DFT results

According to PBEsol, rhombohedral RuWC (R3m) has a calculated band gap Eg of 0.00 eV.
At the r2SCAN level, WC-type NbN (remark: doubtful: it includes the strain energy of another functional's geometry) shows a formation enthalpy of -1.35 eV/atom. Experimentally, NbN (phase not stated) has a formation enthalpy of -56.2 kcal/mol (298 K).
According to vdW-DF-C09, monoclinic AlCo6Ir2Ta3 (Cm) (at 6 GPa) has a mean atomic volume of 12.8 Å^3/atom.
According to PET-OMat-S (machine-learned potential), cubic AlFeCo2 (Fm-3m) has a mean atomic volume of 11.5 Å^3/atom.
According to MACE-MPA-0+D3(BJ) (machine-learned potential), Cu2O (Pn-3m) has a mean atomic volume of 12.8 Å^3/atom. When it is measured, the volume is 12.96 Å³/atom (diffraction).
According to r2SCAN, monoclinic Ni2CoRuSi8 (P2/m) (at 7.5 GPa) has a DOS near EF (about ±0.4 eV) of 0.234 states/eV per atom.
According to PBE, Sb4GaVO10 (Cm) (-0.8% biaxial strain in the (001) plane) has a lattice parameter a of 5.381 Å, a lattice parameter b of 16.28 Å, a c lattice constant of 5.566 Å, a density ρ of 5.231 g/cm³, a ⟨dNN⟩ of 1.901 Å and a shortest bond length from V to its first coordination sphere of 1.719 Å.
At the GLLB-SC level, triclinic W2Li2O7 (P-1) (+2% biaxial strain in the (001) plane, other dimensions held) (remark: doubtful) shows an electron effective mass of 4.16 m₀.
According to GFN1-xTB (tight binding), orthorhombic Ga2PAs (Pmn2_1) (on the lattice of In2PAs) has a modulus of rigidity (Hill average) of 25.20 GPa, a Young's modulus (Voigt–Reuss–Hill average) of 57.99 GPa, a ν_VRH of 0.151, a polycrystalline longitudinal sound velocity of 4.049 km/s, a shear sound speed (polycrystalline) of 2.597 km/s and a θD from elastic constants of 282.2 K.
At the PBE0@PBE level, monoclinic Sn2GeSi3N8 (Pm) shows a calculated band gap Eg of 4.01 eV.
According to RPBE, trigonal Cd3ZnSn2SSe5 (P3m1) has an electron effective mass of 0.25 m₀.
According to PBE, CrB-type CaSi (Cmcm) has a DOS near EF (about ±0.2 eV) of 0.439 states/eV per atom and a mean Fermi velocity ⟨vF⟩ of 3.406 10⁵ m/s.
According to PET-MAD-S 1.6 (machine-learned potential), tetragonal Sn2Hg2Ca3Sr (P-4m2) (+1.5% uniaxial strain along [001]) has a mean atomic volume of 29.3 Å^3/atom.
At the PBEsol level, tetragonal PbSnGe2 (P-4m2) shows a lattice parameter a of 4.389 Å, a c lattice constant of 6.210 Å, a density ρ of 6.540 g/cm³, a ⟨dNN⟩ of 2.675 Å, a shortest bond length from Ge to its first coordination sphere of 2.662 Å and a longest Ge bond length in the first coordination shell of 2.715 Å.
According to PBEsol, an ultrathin sheet of Sb2S3 (+0.5% biaxial strain in its plane) has a lowest zone-center optical phonon frequency (negative if imaginary) of 55.23 cm⁻¹.
According to PBE+D3(BJ), WMo3S8 (P-6m2) (+2% biaxial strain in the (0001) plane) has a mean atomic volume of 17.9 Å^3/atom.
At the PBEsol level, tetragonal NiAlLa2O6 (P4/mmm) (-1% biaxial strain in the (001) plane) shows a mean atomic volume of 10.7 Å^3/atom.
According to PBEsol, hcp Ag (-1.5% biaxial strain in the (0001) plane) has a lowest zone-center optical phonon frequency (negative if imaginary) of 69.16 cm⁻¹.
At the PBEsol level, wurtzite AlSb (P6_3mc) (+1% biaxial strain in the (11-20) plane, other dimensions held) shows a lowest zone-center optical phonon frequency (negative if imaginary) of 46.30 cm⁻¹.
According to PET-OMat-S (machine-learned potential), cubic NbLuBa2O6 (Fm-3m) has a mean atomic volume of 15.1 Å^3/atom.
At the r2SCAN level, trigonal Al2Ga3InSb6 (P3m1) (remark: doubtful: the gap is so narrow that the bands may be inverted) shows a directional harmonic mean hole mass ⟨1/mh*⟩⁻¹ of 0.111 m₀.
According to PBE, tetragonal ScK3F2Cl4 (I4/mmm) (remark: doubtful) has a directional harmonic mean hole mass ⟨1/mh*⟩⁻¹ of 5.289 m₀.
At the PBE level, trigonal AlCoMo (P31m) shows a mean atomic volume of 13.7 Å^3/atom.
According to HSE06@PBE, WMoS4 (P-3m1) has a calculated band gap Eg of 1.39 eV. Experiment gives WMoS4 (alloy, P63/mmc) a band gap of 1.4 eV (photoluminescence at ambient conditions).